Computed values

compound & space group & case & method & remark & average volume per atom [Å³ per atom] & measured \\
\hline
PbCdSTe & R3m, no. 160 & biaxially strained by -3% in the (0001) plane & DFT (r2SCAN) & - & 26.4 & - \\
AgCd6Sn intermetallic & P4/mmm, no. 123 & - & PET-MAD-S 1.6 (machine-learned potential) & - & 21.4 & - \\
Y3Ni4Si4 (yttrium nickel silicide) & Immm, no. 71 & - & DFT (PBE) & - & 16.0 & - \\
Nb2VW intermetallic & P4/mmm, no. 123 & - & MACE-MPA-0 (machine-learned potential) & - & 16.5 & - \\
LaVSe4 & I41/a & - & hybrid DFT (HSE06) & - & 27.0 & - \\
ordered Cd0.5Zn0.5PbO2 & Imm2, no. 44 & external pressure of 7.5 GPa & SevenNet-l3i5 (machine-learned potential) & - & 15.6 & - \\
TlNbF8 & Amm2 & - & PET-MAD-S 1.6 (machine-learned potential) & - & 13.6 & - \\
RuB (ruthenium boride) & Immm, no. 71 & - & r2SCAN+SOC & - & 10.3 & - \\
ZrNiCuIn intermetallic & F-43m, no. 216 & - & PET-OMat-S (machine-learned potential) & - & 16.1 & - \\
MnCoIn intermetallic & I4mm, no. 107 & - & MACE-MPA-0 (machine-learned potential) & - & 15.0 & - \\
Ru4CuAl5 intermetallic & P4/mmm, no. 123 & - & DFT (r2SCAN) & - & 13.2 & - \\
LaY2ScP4 & Imma & -1.5% biaxial strain in the (001) plane & DFT (r2SCAN) & - & 22.8 & - \\
MoPt intermetallic & Pmma, no. 51 & -1% axial strain in the [100] direction & MS0 & - & 14.7 & - \\
Sn3Bi4 & P-43m & at 2 GPa & SCAN & - & 35.2 & - \\
AgAlO2 & I-42d & - & DFT (r2SCAN) & - & 12.7 & AgAlO2 (P63/mmc): volume 11.09 Å³/atom (diffraction) \\
LiMgIr8Zn2Ga4 & I4/mmm, no. 139 & - & DFT (PBEsol) & - & 13.5 & - \\
Pt2Al3 intermetallic & P63/mmc, no. 194 & - & PET-OMat-S (machine-learned potential) & - & 17.4 & - \\
9R-ZnS & - & - & HISS & - & 19.6 & ZnS (4-layer polytype, P63mc): volume 19.81 Å³/atom (diffraction) \\
wurtzite BeO & P63mc & -3.6% uniaxial strain along [1-100] & DFT (r2SCAN) & - & 6.7 & unstrained BeO (P63mc): volume 6.90 Å³/atom (diffraction) \\
Y2GaAl4Si & Amm2 & +0.75% biaxial strain in the (001) plane & DFT (PBEsol) & - & 18.6 & - \\
chi-WCo3 & - & - & hybrid DFT (HSE06) & doubtful & 11.5 & volume 11.69 Å³/atom (diffraction) \\
ordered CaAl0.5Ga0.5N & P4mm, no. 99 & - & DFT (PBEsol) & - & 15.6 & - \\
TaV3B4 (tantalum vanadium boride) & Pm, no. 6 & - & DFT (PBEsol) & - & 9.5 & - \\
RbLiMoO4 (rubidium lithium molybdenum oxide) & P31c, no. 159 & biaxially strained by +1% in the (0001) plane & DFT (r2SCAN) & - & 18.2 & - \\
ordered Ge0.5Sn0.5S0.5Te0.5 & P4/mmm, no. 123 & external pressure of 2 GPa & DFT (r2SCAN) & - & 25.4 & - \\
Ba5Bi2OS & P4/mmm, no. 123 & - & SevenNet-0+D3(BJ) (machine-learned potential) & - & 37.3 & - \\
Cu2CdSnS3Se & Cc, no. 9 & - & DFT (r2SCAN) & - & 22.2 & - \\
ordered HgSe0.125Te0.875 & Fmm2, no. 42 & - & MACE-MPA-0 (machine-learned potential) & - & 36.3 & - \\
ScZr2Au3Al3 intermetallic & Amm2, no. 38 & biaxially strained by +2% in the (001) plane & DFT (PBEsol) & - & 18.5 & - \\
CS2 & Pnma & at 1.5 GPa & PBEsol+D3(BJ) & - & 20.7 & - \\
Y6As2P3Te & C2/m & - & DFT (PBEsol) & - & 23.5 & - \\
Cu2CdGeS2Te2 & Ama2, no. 40 & - & DFT (PBEsol) & - & 23.5 & - \\